Calculated properties

Crystal  Space group  System  Functional  Remark  Result  experimental value
chalcopyrite As2GeMg  -  -  HSE06  -  theoretical minimum direct energy gap 1.526 eV; median energy of optical transitions 4.426 eV  -
C18H10Cl2N2  P2_1/c  -  MVS  -  theoretical minimum direct energy gap 2.477 eV  -
C18H10Cl2  P-1  -  HSE06+D3(BJ)  -  theoretical minimum direct energy gap 1.798 eV; mh* (harmonic average over directions) 3.264 mₑ  -
SiSn  P3m1  -2.25% biaxial strain in (0001), no Poisson relaxation  B1WC  -  theoretical minimum direct energy gap 1.502 eV  -
tungsten sulfide WS2  P-6m2  -  HSE06+D3  -  theoretical minimum direct energy gap 2.365 eV  WS2 (P63/mmc): smallest direct gap 2.0 eV (300 K, A exciton transition energy, exciton binding not added)
In2Al2PAs3  Cmm2  +3% biaxial strain in the (001) plane  LDA  -  theoretical minimum direct energy gap 0.632 eV  -
Pt2S7Se3Sn3  P3m1  -  rev-vdW-DF2  doubtful: the gap is so narrow that the bands may be crossed or inverted  theoretical minimum direct energy gap 0.862 eV  -
calcium yttrium zirconium oxide CaY2ZrO6  R3  [0001], [11-20] shear strain component = +6.75%  HSE06  -  theoretical minimum direct energy gap 6.332 eV; energy difference ΔE with respect to the unstrained lattice 13.34 meV atom⁻¹; tangential stress 4.472 GPa  -
lead telluride PbTe  P6_3/mmc  -2% uniaxial strain parallel to [0001]  HSE06  -  theoretical minimum direct energy gap 0.369 eV; median energy of optical transitions 2.984 eV; energy difference ΔE with respect to the unstrained lattice 2.195 meV atom⁻¹; uniaxial stress (+ tensile, − compressive) -1.004 GPa  unstrained PbTe (rocksalt, Fm-3m): smallest direct gap 0.32 eV (300 K)
SnGeS4  -  sheet  vdW-DF-cx  -  theoretical minimum direct energy gap 1.125 eV  -
BaCaGeS4  P2_1/m  -3% uniaxial strain parallel to [100]  HSE06  -  theoretical minimum direct energy gap 3.771 eV  -
B2LiNaP4Rb4  Cm  -  PBEsol  -  theoretical minimum direct energy gap 1.941 eV  -
C6H6O4  P2_1  under an applied pressure of 1 GPa  optB88-vdW  -  theoretical minimum direct energy gap 3.308 eV  -
Y4C3  I-43d  -  HSE06  -  theoretical minimum direct energy gap 1.161 eV  -
AlInSi2S6  P312  -  HSE06+D3  -  theoretical minimum direct energy gap 3.154 eV; GH 17.44 GPa; Hill Young's modulus EH 44.22 GPa; C11 148.7 GPa; C12 43.64 GPa; C13 3.55 GPa  -
ilmenite-type ZnSnO3  R-3  -2% uniaxial strain along [0001]  r2SCAN0  -  theoretical minimum direct energy gap 4.644 eV  unstrained ZnSnO3 (R-3): band gap 3.7 eV (powder, optical absorption)
Na2O4Se  Cmcm  -1.5% uniaxial strain parallel to [010]  HSE06@PBE  -  theoretical minimum direct energy gap 5.694 eV  -
BSiPN4  R3  -  SCAN  -  theoretical minimum direct energy gap 5.195 eV  -
C6H16ClN  P31c  at 1.5 GPa  CAM-B3LYP  -  theoretical minimum direct energy gap 10.84 eV  -
At2Cd  P6_3mc  -  rev-vdW-DF2  -  theoretical minimum direct energy gap 1.192 eV  -
AgAuSiTe4Zn  I-4  -  r2SCAN  -  theoretical minimum direct energy gap 0.162 eV  -
Al4CdP4S  R3m  -  HSE06  -  theoretical minimum direct energy gap 3.277 eV  -
F3Rn  P2_1/c  cell parameters taken from XeF3  DD-RSH-CAM  -  theoretical minimum direct energy gap 7.099 eV  -
Al3B2N4P  I-4m2  -  PBEsol  -  theoretical minimum direct energy gap 0.925 eV  -